* C1 Hf1 N1 Ti1 (space group P4/mmm), -2.4% biaxial strain in the (100) plane, other dimensions held: DFT-r2SCAN electronic DOS in a window of about ±0.2 eV centered on the Fermi energy 0.275 states/eV per atom, average Fermi velocity 7.105 10⁵ m/s, E_strain 29.25 meV/atom, average in-plane stress (tensile positive) -18.50 GPa
* titanium tantalum carbide TiTaC (space group P3m1): DFT-PBE electronic DOS in a window of about ±0.2 eV centered on the Fermi energy 0.998 states/eV per atom, average Fermi velocity 2.595 10⁵ m/s
* cubic BaCl2 (space group Fm-3m): PBE+D3(BJ) bulk elastic modulus 32 GPa [measured: BaCl2 (Pnma): bulk modulus 47.2 GPa]
* niobium zirconium oxide Nb2Zr3O10 (space group R-3m), at 2 GPa: DFT-PBEsol cell volume per atom 10.5 Å3/atom
* tantalum tungsten titanium carbide Ta4WTiC6 (space group C2/m), -1.2% biaxial strain in the (100) plane: DFT (LDA) electronic DOS in a window of about ±0.4 eV centered on the Fermi energy 0.329 states/eV per atom
* Mn-Fe-Ni compound MnFe2Ni3 (space group Pmmm), -2.4% biaxial strain in the (100) plane: DFT-PBEsol magnetic moment per atom 1.31 Bohr magnetons per atom
* Pb2 S3 Se1 Zn2 (space group P3m1), on the lattice of Cd2Zn2S3Se: DFT-r2SCAN electron effective mass m* 0.53 m₀
* Cl1 Fe1 O1, two-dimensional (2D) nanosheet: PW91 workfunction 6.41 eV
* titanium niobium tantalum carbide TiNb2TaC4 (space group P2/m), +1.2% biaxial strain in the (100) plane: DFT-PBE electronic DOS in a window of about ±0.2 eV centered on the Fermi energy 0.353 states/eV per atom, E_strain 5.338 meV/atom, average in-plane stress (tensile positive) 6.775 GPa
* tungsten molybdenum oxide WMoO6, two-dimensional (2D) nanosheet: DFT-PBEsol (remark: doubtful) electron affinity (EA) 7.65 eV
* Ag-Cd-Pb compound Ag2CdPb (space group Pmm2): DFT-PBE polycrystalline transverse sound velocity 0.882 km s⁻¹, elastic Debye temperature θ_D 106.1 K
* rocksalt CdS (space group Fm-3m): SevenNet-0+D3(BJ) (machine-learned potential) cell volume per atom 20.0 Å3/atom [measured: CdS (F-43m): volume 24.81 Å³/atom (diffraction)]
* Mg-Ir-Ga compound MgIr6Ga6 (space group P6/mmm): DFT-PBEsol formation energy per atom -0.27 eV per atom
* W3MoSe4Te4 (space group Pm), +2.4% uniaxial strain along [100], other dimensions held: HSE06@PBE theoretical band-gap energy 1.26 eV
* hafnium tungsten nitride Hf2W2N5 (space group C2/m), +4.5% biaxial strain in the (001) plane, other dimensions held: DFT (LDA) theoretical band-gap energy 0.00 eV
* CdSnO2 (space group P4mm): CHGNet 0.3.0+D3(BJ) (machine-learned potential) lowest zone-centre optic mode frequency (negative when imaginary) 85.83 cm⁻¹